Simulation summary

According to PET-OMat-S (machine-learned potential), Ta3CrMo2 (P4/mmm) has a volume of 16.2 Å³ per atom.
According to HSEsol, tetragonal Tl2ZnF4 (I4/mmm, #139) has a volume of 16.5 Å³ per atom.
At the DFT (LDA) level, hexagonal Lu2TeSeH2 (P-6m2, #187) shows a volume of 15.6 Å³ per atom.
According to DFT-r2SCAN, pseudobrookite-type Al2TiO5 (ε_[001] = +2%, uniaxial) has a volume of 10.3 Å³ per atom.
According to PET-OMat-S (machine-learned potential), rhombohedral InGa4As2Sb3 (R3m, #160) (ε_[0001] = +0.75%, uniaxial) has a volume of 28.8 Å³ per atom.
At the PET-OMat-S (machine-learned potential) level, cubic Cs2KSbF6 (Fm-3m, #225) shows a volume of 22.4 Å³ per atom.
According to WC, tetragonal Na2InAlSe4 (I-4, #82) (remark: doubtful: it relaxed to a cell whose proportions differ from the given one's by over 8%) has a volume of 28.0 Å³ per atom.
According to DFT-r2SCAN, chalcopyrite CuInS2 has a volume of 21.2 Å³ per atom. When it is measured, the volume is 21.20 Å³/atom (diffraction).
According to PET-OMat-S (machine-learned potential), orthorhombic Hf2CoN (Cmcm, #63) has a volume of 14.0 Å³ per atom.
At the MACE-MPA-0+D3(BJ) (machine-learned potential) level, monoclinic In2TeS4 (C2/m, #12) (-1.5% (001) biaxial strain) shows a volume of 25.3 Å³ per atom.
At the MS0 level, trigonal Ag3HF2 (P-3m1, #164) shows a volume of 13.0 Å³ per atom.
According to DFT-PBEsol, In2GaTe2Se (P-3m1) (+1.5% biaxial strain in the (11-20) plane) has a volume of 26.4 Å³ per atom.